- LaPr2SmO4Se3 (Amm2): HSE06 hybrid DFT (remark: 4f levels left out) theoretical band gap 2.29 eV
- AgZrSi2O7 (C2): HSE06 hybrid DFT theoretical band gap 2.09 eV
- SrBi2Ta2O9 (Aea2): HSE06 hybrid DFT theoretical band gap 3.73 eV [experiment: SrBi2Ta2O9 (Cmc21): band gap = 3.94 eV (photoconductivity)]
- ZrNbCu (P4/nmm): r2SCAN meta-GGA theoretical band gap 0.00 eV
- CrNi2Ru (Pmmn): r2SCAN meta-GGA theoretical band gap 0.00 eV
- La3NTe3 (C2/m): HSE06 hybrid DFT theoretical band gap 1.75 eV
- CaCu2SnS4 (I-42m): HSE06 hybrid DFT theoretical band gap 1.86 eV
- FrS2AtO8 (C2/m): r2SCAN meta-GGA theoretical band gap 3.01 eV
- Sr2AgRhO5 (Cmcm): HSE06 hybrid DFT theoretical band gap 0.00 eV
- BaScMgBi2 (I-4m2): r2SCAN+rVV10 theoretical band gap 0.00 eV
- Pu3BrCl7 (P3m1): r2SCAN+rVV10 theoretical band gap 0.00 eV
- Cs4PaU3S12 (Im-3m): r2SCAN+rVV10 theoretical band gap 1.01 eV
- Pd4Cu3Ag2 (C2/m): r2SCAN meta-GGA theoretical band gap 0.00 eV
- NaLiHgO2 (P3m1): HSE06 hybrid DFT theoretical band gap 1.43 eV
- HfSnSi2O7 (C2): HSE06 hybrid DFT theoretical band gap 4.16 eV
- TaTe2 (P-6m2): HSE06 hybrid DFT theoretical band gap 0.00 eV [experiment: TaTe2 (C2/m): band gap = 0 eV (metallic, no gap)]